When Si4GeSn3 in Cm (-3% uniaxial strain along [100]) is calculated with r2SCAN (remark: doubtful: the gap is so narrow that the bands may be crossed or inverted), the calculated smallest direct gap is 0.102 eV.

In experiments on unstrained FeGe (hexagonal kagome (CoSn type), P6/mmm), the band gap is 0 eV (metallic, no gap). We ran WC on hexagonal FeGe ([1-100] axis strained uniaxially by -3.6%) and found that its calculated band gap is 0.0 eV.

We ran r2SCAN+D3(BJ)-ATM on BaPBiO6 in P312 (on the lattice of BaVBiO6) (remark: without LO-TO splitting) and found that its top optical phonon is 690 cm⁻¹.

We ran r2SCAN+D3(BJ) on ordered Ge0.5Si0.5C in #187 (remark: without LO-TO splitting) and found that its top optical phonon is 939 cm⁻¹.

When InGa3P3As in Amm2 (-1% uniaxial strain along [001]) is calculated with PBEsol+D3+SOC, the calculated smallest direct gap is 0.829 eV.

When Ba3Bi2FeO9 in #164 (at a pressure of 3 GPa) is calculated with PET-OMat-S (machine-learned potential), the volume is 15 Å³ per atom.

When HHfIO in #166 is calculated with MACE-MPA-0+D3(BJ) (machine-learned potential), the elastic constant C44 is 10.20 GPa and the Poisson's ratio (Hill average) is 0.270.

When CoPtCu10 in C2/m is calculated with LDA, the density of states within about 0.4 eV of the Fermi level is 0.603 states/eV per atom, the spin polarisation near the Fermi level is -42.42 % and the largest spin moment on one atom is 1.177 μB.